Calculated properties

QSGW gives CaAu₂P₄ in Fddd, #70 a QSGW direct band gap of 1.23 eV.

QSGW gives Cu₂SnSeS₂ in Cmc2₁, #36 a QSGW direct band gap of 1.00 eV.

QSGW gives indium niobate in P2/c, #13 a QSGW direct band gap of 6.37 eV.

QSGW predicts that ordered Mg₀.₅Cd₀.₂₅Zn₀.₂₅O in I4̄2m, #121 has a QSGW direct band gap of 5.26 eV.

QSGW gives ordered Hg₀.₅Cd₀.₅Te₀.₅Se₀.₅ in R3m, #160 a QSGW direct band gap of 0.66 eV.

QSGW predicts that SbSiTe₃ in R3̄, #148 has a QSGW direct band gap of 0.84 eV. In experiments on it, the band gap is 0.6 eV (powder, optical absorption edge).

QSGW predicts that NaCl-type barium telluride has a QSGW direct band gap of 3.93 eV.

QSGW predicts that Ag₂CdSnTe₃S in Cm, #8 has a QSGW direct band gap of 1.01 eV.

QSGW predicts that NaIrSe2 in P-3m1 has a QSGW direct band gap of 2.12 eV.

QSGW gives ordered Hg₀.₄Cd₀.₆Te₀.₂Se₀.₈ in Imm2, #44 a QSGW direct band gap of 1.01 eV.

QSGW gives B3 magnesium oxide a QSGW direct band gap of 8.44 eV. In experiments on MgO (magnesia, Fm-3m), the band gap is 7.8 eV.

QSGW predicts that As2Se3 in P21/c has a QSGW direct band gap of 2.34 eV. Experiment gives As2Se3 (phase not stated) a smallest direct gap of 2.2 eV (single crystal, optical absorption and photoconduction).

QSGW predicts that ScSe₂ in C2/m, #12 has a QSGW direct band gap of 2.40 eV.

QSGW predicts that ordered Ga₀.₂₅Al₀.₇₅Sb in P4̄3m, #215 has a QSGW direct band gap of 1.66 eV.

QSGW predicts that ordered GeTe₀.₅Se₀.₅ in R3̄m, #166 has a QSGW direct band gap of 0.52 eV.

QSGW gives Zn₂GeS₄ in I4̄2m, #121 a QSGW direct band gap of 4.54 eV.

QSGW gives ZnAl₂Se₂S₂ in C2, #5 a QSGW direct band gap of 4.85 eV.

QSGW predicts that La₅AgSe₈ in I4̄, #82 has a QSGW direct band gap of 2.89 eV.

QSGW predicts that NaLi₂Sb in Fm3̄m, #225 has a QSGW direct band gap of 3.17 eV.

QSGW gives pyroxene-type BiGaO₃ a QSGW direct band gap of 4.60 eV.

QSGW predicts that AgIn₂SbTe₂ in I4̄m2, #119 has a QSGW direct band gap of 0.73 eV.

QSGW predicts that aluminum antimonide has a QSGW direct band gap of 2.74 eV. Measurements on it find a smallest direct gap of 2.22 eV (zincblende, 298 K, electroreflectance).

QSGW gives wurtsalt ZnZrN₂ in P3m1, #156 a QSGW direct band gap of 4.41 eV.

QSGW gives monoclinic hafnium oxide in P2₁/c, #14 a QSGW direct band gap of 7.49 eV. Experiment gives HfO2 (P21/c) a smallest direct gap of 5.61 eV (monoclinic, powder, 300 K, diffuse reflectance).

QSGW gives AgCdGaTe₃ in Cm, #8 a QSGW direct band gap of 1.14 eV.

QSGW gives AgAl₃P₂Te₂ in P4̄m2, #115 a QSGW direct band gap of 2.19 eV.